First-principles data

Formula; Symmetry; System; Theory; Remark; ΔH_f [eV per atom]; experimental value
Au4CuGa; Cmmm, orthorhombic; -; r²SCAN+rVV10; -; -0.08; -
inverse perovskite Ca3SnO; -; -; SevenNet-l3i5 (machine-learned potential); -; -1.63; -
Mg2Cu; P-3m1, trigonal; -; RPA@r²SCAN; -; 0.11; Mg2Cu (Fddd): formation enthalpy -28.65 kJ/mol (calorimetry)
C9H3Cl2NO2S; C2/c; -; HSE06+D3(BJ); -; -0.11; -
TiNi2Al; P4/mmm, tetragonal; -; PET-OMat-S (machine-learned potential); -; -0.52; -
Cs2LiAgBr2Cl2; Pmm2; -; PET-OMat-S (machine-learned potential); -; -1.59; -
Sr4N2HCl; R-3m, rhombohedral; -; DFT (PBEsol); -; -1.12; -
AgCu3Au3; I4mm; -; MS1; doubtful: it includes the strain energy of another functional's geometry; -0.02; -
MnSeSN3Cl2; P-1; -; r²SCAN+rVV10; -; -0.13; -
Zr8CoNiGa2; P422, tetragonal; -; AM05; doubtful: it includes the strain energy of another functional's geometry; -0.38; -
In4SnC2Te; P-6m2; -; DFT (PBEsol); -; 0.62; -
Ti4Au; Fmmm; -; DFT (r2SCAN); -; -0.19; -
CaCdTi4O8; Amm2; -; hybrid DFT (HSE06); -; -2.75; -
ordered Sn0.375Ge0.625Se; Cm, monoclinic; -; PET-MAD-S 1.6 (machine-learned potential); doubtful: it relaxed to a cell whose proportions differ from the given one's by over 8%; -0.25; -
ZnAsP; I212121, orthorhombic; -; mBEEF; -; -0.12; -
MnFe4Co2Pt; I4/mmm; -; rMS-RPBEl; doubtful: it includes the strain energy of another functional's geometry; -0.10; -
HfV2N; Cmc21, orthorhombic; -; DFT (PBEsol); -; -0.81; -
Hf2MnPt9; P4/mmm, tetragonal; magnetic ordering: ferromagnetic; hybrid DFT (HSE06); doubtful: it includes the strain energy of another functional's geometry; -1.06; -
ordered Cd0.125Zn0.875Te; P3m1, trigonal; -; DFT (PBEsol); -; -0.38; -
YPt2Ni; P4/mmm, tetragonal; -; DFT-LDA; -; -0.79; -
Ta2Nb2CN; P3m1, trigonal; -; RPA@r²SCAN; -; -0.77; -
ordered Ga0.75Al0.25Sb0.25As0.75; P3m1, trigonal; -; DFT (r2SCAN); -; -0.40; -
TaAl2; Pnma; -; PET-OMat-S (machine-learned potential); -; -0.27; -
ordered Cd0.75Hg0.25S0.5Se0.5; R3m, rhombohedral; -; DFT-LDA; doubtful: it includes the strain energy of another functional's geometry; -0.51; -